lanthanum tribromide (LaBr3) in Cmcm
functional: HSE06+D3(BJ)
computed VBM–CBM gap: 3.84 eV
experiment: LaBr3 (P63/m): band gap 5.9 eV

TaMo15 in Pm-3m, +1.5% biaxial strain in the (001) plane, other dimensions held
functional: HSE12
density of states within about 0.4 eV of the Fermi energy: 0.400 states/eV per atom
average in-plane stress (σ_xx + σ_yy)/2 (tensile > 0): 9.719 GPa

W2NiPt in I4/mmm
functional: MACE-MPA-0 (machine-learned potential)
shear sound speed (polycrystalline): 2.543 km/s
elastic Debye temperature θ_D: 348.1 K

niobium(II) sulfide (NbS) in P-6m2, +0.75% biaxial strain parallel to (0001)
functional: HSE06 hybrid DFT
computed VBM–CBM gap: 0.00 eV

zirconium monotelluride (ZrTe) in P-6m2
functional: LAK
computed VBM–CBM gap: 0.00 eV

Ge4RuP4 in P1, uniaxial strain ∥ [100]: -2.25%
functional: MVS
effective mass of electrons: 0.27 m₀

ordered K0.5Na0.5TaO3 in Amm2, -1.5% biaxial strain parallel to (100)
functional: DFT (PBEsol)
min. optical phonon freq. at Γ (imag. as negative): -106.3 cm⁻¹
ε_∞ (isotropic average): 5.358
static refractive index n(0) averaged over directions: 2.315

Zr2WGe6 in C222
functional: PET-OMat-S (machine-learned potential)
min. optical phonon freq. at Γ (imag. as negative): 91.53 cm⁻¹